Crystal; Symmetry; measured; Theory; Remark; Formation energy [eV/atom]
YAg5As; P4/mmm; -; DFT-r2SCAN; -; 0.0
PbSrO3; I4/mcm; PbSrO3 (Pnma): formation enthalpy -949.4 kJ/mol, or -1.968 eV/atom (powder, 298.15 K, isoperibol solution calorimetry in 6M HCl); DFT-PBEsol; -; -1.8
Mg2BC2; I4/mmm; -; DFT-HSE06; -; 0.2
ordered MoSi0.75Ge0.25; C2/m; -; optB86b-vdW; doubtful: it includes the strain energy of another functional's geometry; -0.1
AlAu2; Cmc21; AlAu2 (γ): formation enthalpy -104.7 kJ/mol; r²SCAN-L; doubtful: it includes the strain energy of another functional's geometry; -0.2
Cd2MgGe3As6; C2; -; DFT-PBEsol; -; -0.1
YHSeS; Pm; -; MACE-MPA-0+D3(BJ) (machine-learned potential); -; -1.3
ordered GaAs0.2Sb0.8; R3m; -; DFT (LDA); -; -0.2
Ta4CuAu2; Cmmm; -; PET-OMat-S (machine-learned potential); -; 0.0
Ga4Al2AsSb5; P3m1; -; DFT (LDA); -; -0.1
TiIr4Al5; P4/mmm; -; optB88-vdW; doubtful: it includes the strain energy of another functional's geometry; -0.8
Ag2SiS3; C2/c; -; DFT (LDA); doubtful: it includes the strain energy of another functional's geometry; -0.3